DFT results

O36 Sr11 Tl2 Zn23 (No. 1), non-spin-polarized
functional: HSE06 hybrid DFT
calculated density: 6.30 g/cc

LiNbO3-type MgTiO3 (R3c)
functional: HSE06 hybrid DFT
enthalpy of formation: -3.1 eV atom⁻¹
experiment: MgTiO3 (R-3): formation enthalpy = -1570 kJ/mol (298 K, Kubaschewski's thermochemical tables)

La2 N1 Se1 (No. 129)
functional: a learned potential, on a structure that the potential relaxed and DFT didn't
mean atomic volume of the structure optimised with a machine-learned potential and not with DFT: 23.97 Å³/atom
MLFF formation energy E_form of the MLFF-optimised structure without DFT re-optimisation: -1.692 eV atom⁻¹
MLIP energy above competing phases (MLIP-relaxed structure, no DFT relaxation): 166 meV/atom

Cs3 Na2 O18 Ti8 (No. 12)
functional: r2SCAN meta-GGA
enthalpy of formation: -3.0 eV atom⁻¹

Ni2 Ru1 Ta1 (No. 63)
functional: DFT (PBEsol)
shear elastic modulus: 119 GPa
E: 310 GPa

Ge1 O4 Pb1 (No. 88)
functional: HSE06 hybrid DFT
calculated band gap E_g: 1.2 eV

Bi3 F14 In3 O2 (No. 7)
functional: r2SCAN+rVV10
enthalpy of formation: -2.6 eV atom⁻¹

Hf2 Se3 (No. 194)
functional: r2SCAN+rVV10
magnetic moment per atom: 0.0 Bohr magnetons per atom

alpha-SrTa2O6
functional: HSE06, of the electrons alone, at long wavelengths
Δn: 0.157
RI: 2.045

Cu2 Ir1 Ru1 (No. 164)
functional: r2SCAN meta-GGA
calculated density: 13.46 g/cc
E_hull (compound itself excluded from the hull): 126 meV/atom
cohesive energy E_c: 5.19 eV atom⁻¹
density of states at the Fermi level: 0.67 per eV per atom

Ta4C3 (Pm-3m)
functional: r2SCAN meta-GGA
calculated band gap E_g: 0.0 eV

PbZr2O6 (Pc)
functional: HSE06 hybrid DFT
calculated direct band gap: 2.22 eV

Sr4Au7 (P2/m)
functional: r2SCAN+rVV10
shear elastic modulus: 20 GPa
E: 53 GPa

Ge1 S2 (No. 137)
functional: HSE06 hybrid DFT
calculated direct band gap: 2.52 eV
calculated E_g^SOC: 2.51 eV
experiment: Ge1 S2 (phase not stated): band gap = 3.4 eV

Cu1 La1 Mo2 O8 (No. 5)
functional: r2SCAN meta-GGA
calculated density: 5.36 g/cc
cohesive energy E_c: 5.79 eV atom⁻¹

As2 O5 (No. 14), H_i
functional: the study of a defect in DD-RSH-CAM (with r2SCAN's lattice and size correction)
DD-RSH-CAM defect formation energy of the +1 hydrogen interstitial at the valence band edge (relative to gaseous H2): -4.14 eV

Ba2 Ga1 Nb1 O6 (No. 225)
functional: HSE06 hybrid DFT
calculated direct band gap: 4.94 eV
calculated E_g^SOC: 4.91 eV
calculated density: 6.81 g/cc
E_hull (compound itself excluded from the hull): 15 meV/atom

Ba1 Fe1 Ge2 Mn4 Sb1 (No. 123)
functional: r2SCAN meta-GGA
cell volume per atom: 20 Å³/atom

Be1 Hg1 Te2 (No. 122)
functional: r2SCAN+rVV10
bulk modulus: 52 GPa

Mg4 Si4 Sr3 (No. 139)
functional: r2SCAN meta-GGA
bulk modulus: 49 GPa

scheelite-type NdTaO4
functional: HSE06 hybrid DFT
remark: 4f levels left out
calculated band gap E_g: 6.3 eV

Tl (No. 194)
functional: r2SCAN meta-GGA
calculated density: 11.28 g/cc
cohesive energy E_c: 2.08 eV atom⁻¹
density of states at the Fermi level: 0.405 per eV per atom
experiment: density = 11.85 g/cm³ (α, hexagonal, 293 K), cohesive energy = 182 kJ/mol (hcp)

Cd4 S3 Se1 (No. 166)
functional: r2SCAN meta-GGA
cell volume per atom: 21 Å³/atom

Ir1 Te4 W1 (No. 31)
functional: r2SCAN+rVV10
shear elastic modulus: 22 GPa
E: 57 GPa

Y7Co6Al5 (Pmn21), (011) surface
functional: r2SCAN meta-GGA
surface energy per unit area: 1.4 J/m^2

BiRu3O9 (R-3)
functional: r2SCAN+rVV10
E_exfol: 23.3 meV/Å²

chalcopyrite MgSnP2
functional: the study of doping limits (r2SCAN, against HSE06's band edges)
E_F − E_V at the p-type doping limit: 0.65 eV
depth of the n-type pinning level below the bottom of the conduction band: 0.18 eV
lower of the n-type and p-type doping limits: 0.18 eV

(110)-oriented Hf2 N1 Zr1 surface (No. 65)
functional: r2SCAN meta-GGA
surface energy per unit area: 2.2 J/m^2

Al1 Cu9 (No. 51)
functional: r2SCAN meta-GGA
enthalpy of formation: -0.1 eV atom⁻¹

Ba6 Cu3 La2 N6 O6 Sr4 (No. 71)
functional: DFT (PBEsol)
cell volume per atom: 19 Å³/atom

Al1 Ca3 P3 (No. 62)
functional: HSE06 hybrid DFT
calculated band gap E_g: 1.6 eV

Si23 Sn1 (No. 156)
functional: r2SCAN meta-GGA
enthalpy of formation: 0.0 eV atom⁻¹